Simulation summary

| Crystal | Symmetry | Case | Method | Calculated smallest direct gap [eV] | expt. |
|---|---|---|---|---|---|
| (11-20)-oriented ordered AlAs0.25Sb0.75 surface | P3m1, no. 156 | t_film = 8.5 Å | HSEsol | 1.888 | - |
| (100)-oriented Cu2SiS3 surface | Cmc2_1, no. 36 | t_film = 16.2 Å | mBEEF | 2.187 | bulk Cu2SiS3 (Cc): band gap = 2.56 eV (powder) |
| (110)-oriented chalcopyrite-ordered GaAs0.5Sb0.5 surface | - | t_film = 6.3 Å | GW (G0W0 from r2SCAN) | 1.433 | bulk GaAs0.5Sb0.5 (alloy, F-43m): band gap = 0.81 eV |
| (100)-oriented copper silver sulfide surface | Pnma, no. 62 | t_film = 11.9 Å | sX-LDA | 0.822 | bulk AgCuS (room-temperature orthorhombic (beta), Cmc21): band gap = 0.9 eV (optical diffuse reflectance) |